- Al₂Fe₃MnB₄ (space group Cm): r²SCAN net magnetic moment μ 0.50 Bohr magnetons per atom [measured: Fe0.75Mn0.25Al0.5B (alloy, Cmmm): saturation moment per atom 0.36 μB (2 K, SQUID saturation magnetization)]